PBEsol run on ScTiCu2 [Pmma, #51] finished: volume per atom = 15.2 Å³/atom
optB86b-vdW run on pyrite platinum dinitride finished: volume per atom = 9.4 Å³/atom
r²SCAN run on Ti2Pt2InSb [I-42d, #122] finished: volume per atom = 19.8 Å³/atom
HSE06 run on Zr5W [C2/m, #12] finished: volume per atom = 22.0 Å³/atom
r²SCAN run on Ir2In2B [C2/m, #12] finished: volume per atom = 15.9 Å³/atom
MACE-MPA-0 (machine-learned potential) run on Sc2As [P4/nmm, #129] finished: volume per atom = 19.9 Å³/atom
LDA run on nickel diselenide [P-3m1, #164] finished: volume per atom = 17.4 Å³/atom; vs measured: NiSe2 (Pa-3): volume 17.65 Å³/atom (diffraction)
AM05 run on Li2AlBSe4 [I-4, #82] finished: volume per atom = 20.9 Å³/atom
vdW-DF-cx run on PdIr2Si2 [P-3m1] finished: volume per atom = 14.6 Å³/atom
HSE06 run on Y6Co4NiPd [I4/mmm, #139], -1.2% uniaxial deformation along [100] finished: volume per atom = 20.4 Å³/atom
PBEsol run on Sn2SSe3 [C2] finished: volume per atom = 29.6 Å³/atom
BLYP run on KTlSSe [I212121, #24] (remark: doubtful: it relaxed to a cell whose proportions differ from the given one's by over 8%) finished: volume per atom = 37.6 Å³/atom
PET-OMat-S+D3(BJ) (machine-learned potential) run on AgHS [Aem2, #39], -0.75% biaxial strain parallel to (100) finished: volume per atom = 17.9 Å³/atom
r²SCAN+D4 run on CaMgS2 [P4/mmm] finished: volume per atom = 20.4 Å³/atom
PET-MAD-S 1.6 (machine-learned potential) run on ScInN2 [R-3m], at 4 GPa finished: volume per atom = 11.7 Å³/atom
r²SCAN run on RbLiI2 [Cmcm, #63] finished: volume per atom = 40.2 Å³/atom
MS1 run on Hg3PtSn8 [Pm-3m, #221] finished: volume per atom = 26.7 Å³/atom
HSE06 run on La2Al2Te [R-3m] finished: volume per atom = 28.7 Å³/atom
optPBE-vdW run on Pd8Ga [I4/mmm, #139] finished: volume per atom = 15.3 Å³/atom
PBEsol run on ruthenium ditelluride [Pa-3, #205], at a pressure of 1 GPa finished: volume per atom = 21.7 Å³/atom; vs measured: RuTe2 (Pa-3) at ambient pressure: volume 21.75 Å³/atom (diffraction)
PBEsol run on delafossite copper(I) gallium oxide [R-3m, #166], at a pressure of 2.5 GPa finished: volume per atom = 10.7 Å³/atom; vs measured: CuGaO2 (R-3m) at ambient pressure: volume 11.32 Å³/atom (diffraction)
Stillinger-Weber (force field) run on Cd2Hg2ZnS5 [R3m, #160] finished: volume per atom = 23.8 Å³/atom
OFR2 run on L12-ordered Cu3Ag finished: volume per atom = 12.7 Å³/atom
TM run on VRh [Cmmm, #65], +4.5% biaxial strain parallel to (100) finished: volume per atom = 14.1 Å³/atom; vs measured: unstrained VRh (P4/mmm): volume 13.58 Å³/atom (diffraction)
PET-OMat-S (machine-learned potential) run on Cd4TaNbN6 [C2, #5] finished: volume per atom = 15.4 Å³/atom
SevenNet-l3i5 (machine-learned potential) run on Ag2CdPbS2Se2 [Fmm2, #42] finished: volume per atom = 27.8 Å³/atom
rev-vdW-DF2 run on zinc-blende BeSe [F-43m] finished: volume per atom = 17.2 Å³/atom
r²SCAN run on LuCdPO [R-3m, #166] finished: volume per atom = 17.7 Å³/atom
optB86b-vdW run on TaPSe [Immm, #71] finished: volume per atom = 17.5 Å³/atom
r²SCAN run on BaCaAg2Sn2 [Imm2], -0.75% biaxial strain in the (100) plane finished: volume per atom = 27.3 Å³/atom
r²SCAN run on TiPdCuIn [F-43m, #216] finished: volume per atom = 15.7 Å³/atom
PET-MAD-S 1.6 (machine-learned potential) run on Y2Rh3Zn [R-3m, #166] finished: volume per atom = 17.6 Å³/atom